BEEF-vdW gives Al substituting for Ni in MnFe2Ni [P4mm] (1 in 9) (remark: doubtful: it includes the strain energy of another functional's geometry) a substitution energy of -2.0 eV.
BEEF-vdW predicts that a (100)-cut slab of V4N3 (thickness ≈ 8 Å) has a theoretical band gap of 0.0 eV.
WC predicts that the neutral aluminum vacancy in orthorhombic Ti4Al3 [Cmmm, no. 65] (supercell of 28 atoms, under aluminum-rich conditions) (remark: doubtful: it includes the strain energy of another functional's geometry) has a formation energy of 2.6 eV.
PBEsol predicts that the neutral chromium vacancy in tetragonal CrTi3C2N2 [P4mm, no. 99] (32 atoms per supercell, pure elements as reference) has a formation energy of 2.3 eV.
HSE06 predicts that neutral indium on the gallium site (site 1 of 3) in monoclinic InGaAsSb [Cm, no. 8] (36 atoms per supercell, pure elements as reference) has a formation energy of 0.2 eV.
DSH gives phosphorus replacing tellurium (next to 6 Ca) in trigonal SrCa2Te3 [P-3m1, no. 164] (dopant: P, 8.33%) (remark: doubtful: differences from other cells or methods may come from unequal k-meshes, smearings or other settings) a largest spin moment on one atom of 0.269 μB.
HSE06 predicts that the (100) surface plane of tetragonal BaPt4Al4 [I4/m, no. 87] (8.7 Å slab) has a work function of 4.2 eV.
PBEsol predicts that monoclinic In4AlGaP4Sb2 [Cm, no. 8] (remark: doubtful: it relaxed to a cell whose proportions differ from the given one's by over 8%) has a volume of 26 Å³/atom.
PBEsol gives the (010) surface plane of monoclinic LaPdCuSn2 [P2_1/m, no. 11] (6.7 Å slab) a surface energy of 1.2 J/m2.
PBEsol+DMFT predicts that gallium replacing zinc (12-fold site) in C14 TiZn2 [P6_3/mmc, no. 194] (1 of 24 replaced) has a largest lasting moment of a d shell in the paramagnet of 0.752 μB and a largest instantaneous moment of a d shell of 1.861 μB.
r2SCAN predicts that orthorhombic Zn7S3Se4 [Imm2, no. 44] has a mean electron effective mass of 0.15 m_e.
v2-sregTM predicts that tetragonal Sr2Pd5AuGa2 [P4mm, no. 99] has a density of states within about 0.4 eV of the Fermi level of 0.362 states/eV per atom.
HSE06 predicts that the neutral potassium vacancy in cubic KAt [Fm-3m, no. 225] (32 atoms per supercell) has a theoretical widest gap near the Fermi level of 3.732 eV, a net spin moment of the cell of 1 μB and a largest spin moment on one atom of 0.088 μB.
MS0 gives monoclinic Ta7MoSi4 [C2, no. 5] (middle pair) a density of states within about 0.4 eV of the Fermi level of 0.602 states/eV per atom.
optB88-vdW predicts that monoclinic Ta2Nb4CN5 [C2/m, no. 12] has a density of states within about 0.4 eV of the Fermi level of 0.290 states/eV per atom.
MACE-MPA-0 (machine-learned potential) predicts that vanadium replacing manganese in tetragonal Mn2Co5Ni [I4/mmm, no. 139] (1 of 8 replaced) has a substitution energy of -0.6 eV.
r2SCAN predicts that the (11-20) surface of IrNiSi4 [R-3m] (3.9 Å film) has a mean distance to the nearest neighbour of 2.290 Å, a distance between the film's outermost nuclei of 2.075 Å and a shortest distance between two atoms of 2.247 Å.
r2SCAN+SOC predicts that the (100) surface of ZrTiAs [I4/mmm] (7.5 Å film) has a work function of 3.7 eV.
r2SCAN+rVV10 predicts that a neutral H interstitial in CaRuO4 [I41/amd] (48-atom cell) has a net spin moment of the cell of 1 μB and a largest spin moment on one atom of 0.891 μB.
WC predicts that orthorhombic Rb2CoO3 [Cmce, no. 64] (remark: not the ground state) has a theoretical band gap of 0.0 eV.
PBEsol gives orthorhombic Fe5Co6Al [Immm, no. 71] a lowest optical phonon at the zone centre (negative if imaginary) of 132.7 cm⁻¹.
PBEsol predicts that the (001) surface plane of monoclinic Ba2Mg2ScBi4 [C2/m, no. 12] (21.6 Å slab) has a work function of 2.7 eV.
BEEF-vdW gives a neutral Ca vacancy in Sr2CaAg2 [P4/mbm] (30-atom cell) a density of states within about 0.4 eV of the Fermi level of 0.674 states/eV per atom.
LDA gives the (010) surface plane of monoclinic Ca3Ga2Ge4 [C2/m, no. 12] (6.1 Å slab) (remark: doubtful: the cells may differ in a second way, such as a distortion that only some of them made, so their differences needn't come from the stated change) a work function of 3.9 eV.
r2SCAN+rVV10 gives Ni substituting for Li (3-fold site) in Li2O [Pnma] (1 in 32) a net spin moment of the cell of 1 μB and a largest spin moment on one atom of 0.929 μB.
HSE06 gives BaCaAs2 [P-6m2] a theoretical widest gap near the Fermi level of 0.554 eV and a theoretical gap between filled and empty levels of 0.554 eV.
r2SCAN+D4 predicts that the (110) surface plane of tetragonal CdSiP2 [I-42d, no. 122] (6.0 Å slab) has a theoretical band gap of 0.8 eV. In experiments on bulk CdSiP2 (I-42d), the band gap is 2.2 eV.
r2SCAN+rVV10 gives orthorhombic Ca3Zn4 [Immm, no. 71] a formation energy of -0.2 eV/atom.
BEEF-vdW predicts that the neutral cadmium vacancy in orthorhombic MgCdZn2O4 [Cmmm, no. 65] (32 atoms per supercell, pure elements as reference) (remark: doubtful: it includes the strain energy of another functional's geometry) has a formation energy of 3.2 eV.
PBEsol predicts that the (101) surface of Ta5W4Al [P4/mmm] (9.6 Å film) has a work function of 4.1 eV.
HSE06 gives the neutral nitrogen vacancy in orthorhombic ordered Hf0.5Zr0.5N [Pmmn, no. 59] (32 atoms per supercell) a density of states within about 0.4 eV of the Fermi level of 0.246 states/eV per atom.
r2SCAN predicts that triclinic Zr2Ni2P3 [P-1, no. 2] has a density of states within about 0.4 eV of the Fermi level of 0.424 states/eV per atom.